First-principles data

vdW-DF-cx gives Au2BiGaO4 [P-3m1] (remark: doubtful: it includes the strain energy of another functional's geometry) a formation energy from the elements of -0.89 eV per atom.

PBE gives V6CuNi [Pm-3] a formation energy from the elements of -0.06 eV per atom.

PBE+U gives Cs2SrV4O12 [P4/mmm] a formation energy from the elements of -2.57 eV per atom.

revPBE predicts that PdAuSn8 [C222] (remark: doubtful: it includes the strain energy of another functional's geometry) has a formation energy from the elements of -0.12 eV per atom.

MACE-MPA-0 (machine-learned potential) predicts that PdAu [Pm-3m] has a formation energy from the elements of -0.07 eV per atom.

SevenNet-l3i5 (machine-learned potential) gives SrRuO3 [C2/m] a formation energy from the elements of -1.73 eV per atom.

PW91 predicts that InAlAsSb [P3m1] has a formation energy from the elements of -0.26 eV per atom.

PBEsol predicts that Sr2MgReS6 [I4/m] has a formation energy from the elements of -1.12 eV per atom.

PBE predicts that Ga5AlP3As3 [Pmm2] (remark: doubtful: it includes the strain energy of another functional's geometry) has a formation energy from the elements of -0.41 eV per atom.

PBEsol gives TaMoSe4 [P-3m1] (remark: doubtful: it includes the strain energy of another functional's geometry) a formation energy from the elements of -0.76 eV per atom.

PBE+D3(BJ) predicts that In2Ga2N3As [P3m1] has a formation energy from the elements of -0.03 eV per atom.

r2SCAN predicts that γ-Mg2GeO4 has a formation energy from the elements of -2.62 eV per atom.

SevenNet-l3i5 (machine-learned potential) gives Cs4ZnHgCl8 [Pm] (remark: doubtful: it relaxed to a cell whose proportions differ from the given one's by over 8%) a formation energy from the elements of -1.61 eV per atom.

r2SCAN predicts that KLiTa2O6 [R3] (remark: doubtful: it includes the strain energy of another functional's geometry) has a formation energy from the elements of -2.87 eV per atom.

MACE-MPA-0 (machine-learned potential) gives Sr2BiNbO6 [I4/m] a formation energy from the elements of -2.57 eV per atom.

MACE-MPA-0 (machine-learned potential) gives Ni4CuAl5 [P-6m2] a formation energy from the elements of -0.39 eV per atom.

LAK predicts that HfTiO4 [P-4m2] (remark: doubtful: it includes the strain energy of another functional's geometry) has a formation energy from the elements of -3.55 eV per atom. In the lab, HfTiO4 (orthorhombic alpha-PbO2 type, disordered, Pbcn) shows a formation enthalpy of -2034 kJ/mol (powder, 298 K, oxide-melt solution calorimetry with tabulated oxide enthalpies).

PBEsol gives olivine-type LiFeAsO4 (remark: not the ground state) a formation energy from the elements of -1.44 eV per atom.

LDA predicts that zinc-blende MoN has a formation energy from the elements of -0.63 eV per atom. As measured, MoN (phase not stated) has a formation enthalpy of -17 kcal/mol.

LDA gives GaIn2N3 [P3m1] (remark: doubtful: it includes the strain energy of another functional's geometry) a formation energy from the elements of -0.48 eV per atom.

r2SCAN gives YAgTe2 [P-421m] a formation energy from the elements of -1.11 eV per atom.

PBEsol gives Sr4RhSbO8 [C2/m] a formation energy from the elements of -2.24 eV per atom.

PBEsol gives Hf3N4 [I-43d] a formation energy from the elements of -1.49 eV per atom.

PBE predicts that Mn5Ir7B3 [P2/m] has a formation energy from the elements of -0.25 eV per atom.

MACE-MPA-0 (machine-learned potential) predicts that In2AlAs3 [Cc] has a formation energy from the elements of -0.32 eV per atom.

PBEsol gives In4Ga2P3As3 [Cm] a formation energy from the elements of -0.23 eV per atom.

PW91 gives Hg2MoO4 [I4/mmm] (remark: doubtful: it includes the strain energy of another functional's geometry) a formation energy from the elements of -1.04 eV per atom.

PBEsol predicts that HfZrRe2Si2 [P-62m] (remark: doubtful: it includes the strain energy of another functional's geometry) has a formation energy from the elements of -0.81 eV per atom.

r2SCAN gives Sr2PbSnO6 [P4/mmm] (remark: doubtful: it includes the strain energy of another functional's geometry) a formation energy from the elements of -2.17 eV per atom.

rev-vdW-DF2 predicts that Zr3VC4 [Pm-3m] has a formation energy from the elements of -0.72 eV per atom.

PBE predicts that Bi4GaAlSb6 [Pm] has a formation energy from the elements of 0.05 eV per atom.

r²SCAN+rVV10 gives La2GeI2 [R-3m] a formation energy from the elements of -1.66 eV per atom.